TaMoC2 [P4/mmm], +2% uniaxial strain along [110]; GGA-PBEsol; theoretical band gap 0.00 eV
cinnabar-type mercury telluride; LDA (remark: doubtful: it includes the strain energy of another functional's geometry); formation energy -0.09 eV per atom; vs experiment: HgTe (F-43m): formation enthalpy -7.6 kcal/mol (298 K)
InBiFe2O6 [R3]; RPBE; largest spin moment on one atom 3.791 μB
MgSc2SiO6 [P-6m2]; GGA-PBE; hole mass (harmonic mean over directions) 1.809 m_e; shear modulus (Hill average) 47.88 GPa; Young's modulus (Hill average) 130.4 GPa; elastic constant C11 217.8 GPa; elastic constant C12 179.0 GPa
6H-zinc sulphide; GGA-PBE; lattice constant a 3.851 Å; lattice constant c 18.89 Å; density 4.001 g/cm³; mean distance to the nearest neighbour 2.359 Å; vs experiment: a = 3.82, c = 18.71 Å (6H), density 4.099 g/cm³ (6H)
Pb2SSe [R-3m]; GGA-PBE; lattice constant a 4.316 Å; lattice constant c 21.14 Å; density 7.674 g/cm³; mean distance to the nearest neighbour 3.033 Å
ZrMoN2 [C2/m], +1.6% biaxial strain in the (001) plane; GGA-PBEsol; energy relative to the unstrained cell 6.606 meV/atom; mean in-plane stress, positive in tension 6.371 GPa
ZrTaN2 [P-3m1]; GGA-PBEsol; formation energy -1.33 eV per atom
rock-salt germanium selenide; r²SCAN; volume 22.2 Å³ per atom; vs experiment: GeSe (Pnma): volume 22.91 Å³/atom (diffraction)
Zr2MoCN2 [P3m1]; GGA-PBEsol; formation energy -1.21 eV per atom
Cr2NiO3 [P-3m1]; LDA; density of states within about 0.4 eV of the Fermi level 0.790 states/eV per atom; largest spin moment on one atom 3.062 μB
InGaAlP3 [Cm], at 1 GPa; GFN1-xTB (tight binding); volume 22.8 Å³ per atom
pyrite iridium oxide; GGA-PBEsol; bulk modulus 328 GPa
RuCoAl2 [P4/mmm]; revPBE; lowest optical phonon at the zone centre (negative if imaginary) 174.2 cm⁻¹
α-Na2Ti3Cl8; GGA-PBE; formation energy -1.55 eV per atom
Ti4C3N [R-3m], -1.2% biaxial strain in the (0001) plane; GGA-PBEsol; density of states within about 0.2 eV of the Fermi level 0.217 states/eV per atom; energy relative to the unstrained cell 5.639 meV/atom; mean in-plane stress, positive in tension -7.619 GPa
Zr3Cu4Ge2 [P-62m]; SevenNet-0 (machine-learned potential); volume 16.1 Å³ per atom
CsBe2BO3F2 [R32]; GGA-PBE (remark: without LO-TO splitting); highest zone-center phonon 1257 cm⁻¹
RuNbO4 [Cmmm], +3.6% uniaxial strain along [100], other dimensions held; GGA-PBE; density of states within about 0.2 eV of the Fermi level 0.805 states/eV per atom
KLiTa2O6 [R32]; GGA-PBE; electron effective mass 0.50 electron masses
CrFeNi2 [P4mm]; MEAM (force field); bulk modulus 177 GPa
InGa5As3Sb3 [P3m1]; LDA; volume 25.8 Å³ per atom
Fe2Co3Ag3 [P4mm], +1.2% uniaxial strain along [100]; GGA-PBE (remark: doubtful); spin polarisation near the Fermi level -52.19 %
CsTe2O6 [Fd-3m]; GGA-PBE (remark: without LO-TO splitting); highest zone-center phonon 527 cm⁻¹